First-principles data

HSE03 run on wurtzite boron nitride (11-20) surface, 6.4 Å thin film finished: theoretical energy gap = 4.75 eV [observed: bulk BN (hexagonal, P63/mmc): band gap 5.9 eV]
HSE06 run on SnSi2CGe2 (11-20) surface in P3m1, no. 156, 3.8 Å thin film finished: theoretical energy gap = 1.20 eV
optB88-vdW run on NiPtFe2 (110) surface in Pmmm, no. 47, 8.5 Å thin film finished: theoretical energy gap = 0.00 eV
HSE06@PBE run on silicon-I finished: theoretical energy gap = 1.15 eV [observed: band gap 1.11 eV (diamond, 298 K)]
GW (G₀W₀@PBEsol) run on C in Fd-3m finished: theoretical energy gap = 5.42 eV [observed: band gap 5.5 eV (diamond)]
HSE06@PBE run on β-silicon nitride (0001) surface, 5.9 Å thin film finished: theoretical energy gap = 3.64 eV [observed: bulk Si3N4 (amorphous): band gap 5.0 eV (stoichiometric)]
LDA (VWN) run on AlInGaB3N3P3 in P3 finished: theoretical energy gap = 0.44 eV
vdW-DF-cx run on Cd2SrPSb (11-20) surface in P3m1, no. 156, 9.0 Å thin film finished: theoretical energy gap = 0.57 eV
HSE06@PBE run on LuYO3 in P3m1, no. 156 finished: theoretical energy gap = 6.18 eV
PW91 run on Zn3TeO2 in Cmc2_1, no. 36 finished: theoretical energy gap = 0.37 eV
r2SCAN run on In9MgLa2 in P-3m1, no. 164 finished: theoretical energy gap = 0.00 eV
LDA (VWN) run on CuFe in P4/mmm, no. 123 finished: theoretical energy gap = 0.00 eV
HSE06@PBE run on Na2LiF3 in P-3m1, (10-10) surface, 8.2 Å film finished: theoretical energy gap = 7.25 eV
HSE06@PBE run on clinopyroxene magnesium metagermanate (001) surface in C2/c, no. 15, 10.3 Å thin film finished: theoretical energy gap = 3.77 eV [observed: bulk MgGeO3 (Pbca): optical gap 5.68 eV (polycrystal, 295 K, diffuse reflectance)]
PBE run on CrTiBr2Cl4, free-standing 2D crystal (remark: doubtful: the gap is so narrow that the bands may be crossed or inverted) finished: theoretical energy gap = 0.14 eV
HSE06@PBE run on tetragonal silver indium sulfide finished: theoretical energy gap = 1.36 eV [observed: band gap 1.87 eV (300 K)]
rev-vdW-DF2 run on GeSb2SeTe3 in R3m, no. 160, free-standing 2D crystal, 2-layer stack finished: theoretical energy gap = 0.00 eV
WC run on Mg4SiGe in P4/mmm finished: theoretical energy gap = 0.00 eV
rev-vdW-DF2 run on scacchite (manganese(II) chloride) in R-3m, no. 166, free-standing 2D crystal, 1 ML (remark: not the ground state) finished: theoretical energy gap = 1.53 eV
HSE06 run on zinc-blende GaP in F-43m finished: theoretical energy gap = 2.37 eV [observed: band gap 2.26 eV (300 K)]
PBEsol run on In2AlAs3 in Imm2 finished: theoretical energy gap = 0.32 eV
PBE0@PBE run on PtHfS4 in P2/m, no. 10 finished: theoretical energy gap = 1.85 eV
HSE06@PBE run on As4P3I3, free-standing 2D crystal finished: theoretical energy gap = 0.57 eV
HSE06 run on 2H-germanium (11-20) surface, hydrogen-terminated film, 6.0 Å thick finished: theoretical energy gap = 2.66 eV
r2SCAN run on InGa3Te4 in I-42m finished: theoretical energy gap = 0.26 eV
LDA run on dicalcium cuprate (001) surface in Immm, no. 71, 18.1 Å thin film finished: theoretical energy gap = 0.00 eV [observed: bulk Ca2CuO3 (Immm): band gap 1.7 eV (electron spectroscopy)]
PBE run on hexagonal diamond tin (0001) surface in P6_3/mmc, no. 194, hydrogen-terminated film, 3.9 Å thick finished: theoretical energy gap = 0.50 eV [observed: bulk Sn (α, Fd-3m): band gap 0.0 eV (0 K)]
SCAN run on Al2NP in Pmn2_1, no. 31 finished: theoretical energy gap = 0.61 eV
PBE run on BiY3O4Se2 in Amm2, no. 38 finished: theoretical energy gap = 1.78 eV
PBEsol run on L12-ordered PdFe3 (111) surface, 4.2 Å thin film finished: theoretical energy gap = 0.00 eV
HSE06 run on PbSbAsO6 in P312, no. 149 finished: theoretical energy gap = 3.15 eV
HSE06@PBE run on alpha-cristobalite silica (001) surface in P4_12_12, no. 92, 7.0 Å thin film finished: theoretical energy gap = 5.48 eV [observed: bulk SiO2 (amorphous, fused silica): band gap 8.9 eV]